MACE-MPA-0 (machine-learned potential) gives CoPdNiSi6 (Imm2) (+1.6% uniaxial strain along [010]) an E_strain of 0.885 meV/atom and an applied uniaxial stress (σ > 0 for tension) of 1.265 GPa.

DFT (PBE) predicts that LuFe3Al2 (P-62m) has an average volume per atom of 15 Å^3/atom.

When unstrained GeZrO4 (I41/a) is measured, the volume is 10.41 Å³/atom (diffraction). PET-MAD-S 1.6 (machine-learned potential) gives GeZrO4 (Cmmm, no. 65) (uniaxial [010] strain of +2%) an average volume per atom of 11 Å^3/atom.

Experiment gives V2O3 (R-3c) a volume of 9.86 Å³/atom (diffraction). CHGNet 0.3.0 (machine-learned potential) predicts that bixbyite divanadium trioxide has an average volume per atom of 11 Å^3/atom.

DFT-LDA predicts that manganous chloride (MnCl2) (C2/m, no. 12) has a largest single-site spin moment (m_max) of 4.259 Bohr magnetons.

DFT (PBE) predicts that OsSnO (Pmn21) (remark: doubtful: it relaxed to a cell whose proportions differ from the given one's by over 8%) has an average volume per atom of 17 Å^3/atom.

GFN1-xTB (tight binding) gives W4Se5S3 (Cm) (-3.6% biaxial strain in the (100) plane) a computed smallest valence-to-conduction band gap at the same k-point of 1.333 eV.

DFT (PBEsol) predicts that ZrSnS2Se2 (C2) (+3% uniaxial strain along [010]) (remark: doubtful: it relaxed to a cell whose proportions differ from the given one's by over 8%) has an E_strain of 0.883 meV/atom and an applied uniaxial stress (σ > 0 for tension) of 0.345 GPa.

DFT (PBEsol) predicts that HfGeO4 (Cmmm) has a formation enthalpy of -2.6 eV atom⁻¹.

SevenNet-l3i5 (machine-learned potential) gives Ni2PBr (R3m, no. 160) (remark: doubtful: it relaxed to a cell whose proportions differ from the given one's by over 8%; without LO-TO splitting) a highest phonon wavenumber at q = 0 (without LO–TO splitting) of 494 cm-1.

HSE06@PBE gives the indium gallium aluminum nitride InGaAl2N4 (P3m1, no. 156) (uniaxial [1-100] strain of +0.5%) a computed band-gap energy of 2.4 eV.

DFT (PBEsol) gives the barium bismuth tantalum oxide Ba2BiTaO6 (R-3, no. 148) (ε_biax = -1% in the (0001) plane) a conduction-band effective mass of 0.47 m_0.

SevenNet-l3i5 (machine-learned potential) gives Ga2PSb (P-4m2, no. 115) an average volume per atom of 25 Å^3/atom.

DFT (PBEsol) predicts that the indium aluminum phosphide InAlP2 (P3m1, no. 156) (at the lattice parameters of InAlAs2) has a second-order elastic constant C33 of 110.1 GPa, a second-order elastic constant C44 of 30.55 GPa, a Poisson's ratio (Hill) of 0.186, a polycrystalline longitudinal elastic wave velocity vl of 5.272 km s⁻¹, an aggregate shear-wave velocity VS of 3.273 km s⁻¹ and a Debye temperature from elastic constants of 365.3 K.

PBEsol+D3(BJ) gives anhydrous calcium sulfate (CaSO4) (F-43m, no. 216) a conduction-band effective mass of 0.52 m_0.

DFT (PBE) predicts that the cesium copper indium bromide Cs2CuInBr6 (I4/mmm, no. 139) (ε_biax = +0.75% in the (110) plane) has an average volume per atom of 35 Å^3/atom.